Crystal & Space group & System & Method & Remark & Result & expt. \\
\hline
Sr2PtZn3Ge4 & P-4m2 & - & HISS & - & density of states within about 0.4 eV of the Fermi level 0.291 states/eV per atom & - \\
ordered Ga$_{0.4}$Al$_{0.6}$N & C2/m, monoclinic & - & GGA-PBEsol & - & theoretical widest gap near the Fermi level 2.468 eV; theoretical gap between filled and empty levels 2.468 eV & Ga0.4Al0.6N (alloy, wurtzite, P63mc): band gap 4.72 eV (film, 295 K, optical transmission) \\
MgMn$_{2}$F$_{6}$(0001) surface & R-3, rhombohedral & 5.1 Å slab & r²SCAN & - & ionization potential 6.4 eV & - \\
Ba$_{4}$SrTa$_{4}$O$_{15}$ & P-3m1, trigonal & - & HSE & - & theoretical band gap 4.6 eV & - \\
TiHf$_{2}$NbO$_{8}$ & P1, triclinic & - & HSE & - & density of states within about 0.4 eV of the Fermi level 0.063 states/eV per atom; spin polarisation near the Fermi level 76.84 %; largest spin moment on one atom 0.677 μB & - \\
Sc$_{5}$CNCl$_{7}$ & P1, triclinic & closely spaced dopants & r²SCAN & doubtful: the reference from which the result counts may be unsound & interaction energy of the pair (negative for attraction) 0.188 eV & - \\
sodium bismuth tungstate & C2/m, monoclinic & - & r²SCAN & - & formation energy -2.2 eV/atom & - \\
LaScNiS$_{3}$ & P2$_{1}$/m, monoclinic & P$_\text{S}$ defect (4-fold site), 1 of 12 replaced & DFT-LDA & doubtful: it includes the strain energy of another functional's geometry & substitution energy 1.2 eV & - \\
AgCu$_{3}$V$_{4}$O$_{12}$ & Im-3, cubic & - & PBEsol+DMFT & - & largest lasting moment of a d shell in the paramagnet 0.613 μB; largest instantaneous moment of a d shell 1.553 μB & - \\
platinum & I4/mmm, tetragonal & - & r2SCAN+SOC & - & density of states within about 0.4 eV of the Fermi level 1.032 states/eV per atom & - \\
Ca$_{2}$RhAgN & P4/mmm, tetragonal & Ag$_\text{Rh}^{×}$ defect, 30-atom supercell & PBEsol+DMFT & - & largest lasting moment of a d shell in the paramagnet 0.118 μB; largest instantaneous moment of a d shell 1.185 μB & - \\
BaTa2O6 & C2/m & - & MACE-MPA-0 (machine-learned potential) & - & formation energy -3.1 eV/atom & - \\
La3Mn2Sb3O14 & R-3m & Fe substituting for Mn (8-fold site), 1 in 4 & HSE & - & theoretical gap between filled and empty levels 1.215 eV; net spin moment of the cell 19 μB; largest spin moment on one atom 4.586 μB & - \\
ZrCd(110) surface & P4/nmm, tetragonal & 6.5 Å slab & GGA-PBEsol & - & work function 3.8 eV & - \\
LaRuPdSi$_{2}$(100) surface & I-4m2, tetragonal & 6.2 Å slab & r²SCAN & - & work function 3.8 eV & - \\
La$_{2}$Zn$_{4}$Ge$_{2}$CN & C2/m, monoclinic & - & PET-OMAD-S (machine-learned potential) & - & volume 17 Å³/atom & - \\